{"formula": "InBNAs", "sg": "R3m, rhombohedral", "xc": "GGA-PBEsol", "volume [Å³ per atom]": 14.8}
{"formula": "hcp Y", "sg": "P63/mmc", "case": "-1.5% biaxial strain in the (11-20) plane", "xc": "GGA-PBEsol", "volume [Å³ per atom]": 30.7, "observed": "unstrained Y (P63/mmc): volume = 33.18 Å³/atom (diffraction)"}
{"formula": "BaCuSF", "sg": "P4/nmm", "xc": "GGA-PBEsol", "volume [Å³ per atom]": 18.2}
{"formula": "PtS", "sg": "P42/mmc", "case": "-2.25% uniaxial strain along [001]", "xc": "GGA-PBE", "volume [Å³ per atom]": 19.0, "observed": "unstrained PtS (P42/mmc): volume = 18.36 Å³/atom (diffraction)"}
{"formula": "IrAl3", "sg": "P63/mmc", "case": "-3% biaxial strain in the (0001) plane", "xc": "SevenNet-l3i5 (machine-learned potential)", "volume [Å³ per atom]": 15.2}
{"formula": "B2NP", "sg": "P3m1, trigonal", "xc": "GGA-PBEsol", "volume [Å³ per atom]": 8.7}
{"formula": "BiLiMg", "sg": "F-43m, cubic", "xc": "LDA", "volume [Å³ per atom]": 21.8}
{"formula": "Pd", "sg": "Fm-3m", "xc": "GGA-PBE", "volume [Å³ per atom]": 15.3, "observed": "volume = 14.71 Å³/atom (diffraction)"}
{"formula": "Mg2Si", "sg": "Fm-3m", "case": "-1.5% biaxial strain in the (001) plane", "xc": "SevenNet-l3i5 (machine-learned potential)", "volume [Å³ per atom]": 21.1, "observed": "unstrained Mg2Si (Fm-3m): volume = 21.34 Å³/atom (diffraction)"}
{"formula": "rock-salt HfN", "sg": "Fm-3m", "case": "at 5 GPa", "xc": "PET-OMat-S (machine-learned potential)", "volume [Å³ per atom]": 11.4, "observed": "HfN (Fm-3m) at ambient pressure: volume = 11.53 Å³/atom (diffraction)"}
{"formula": "hcp Mg", "sg": "P6_3/mmc, hexagonal", "xc": "GGA-PBE", "volume [Å³ per atom]": 22.8, "observed": "volume = 23.79 Å³/atom (diffraction)"}
{"formula": "Na2ClF", "sg": "P4/mmm, tetragonal", "xc": "PET-OMat-S (machine-learned potential)", "volume [Å³ per atom]": 18.8}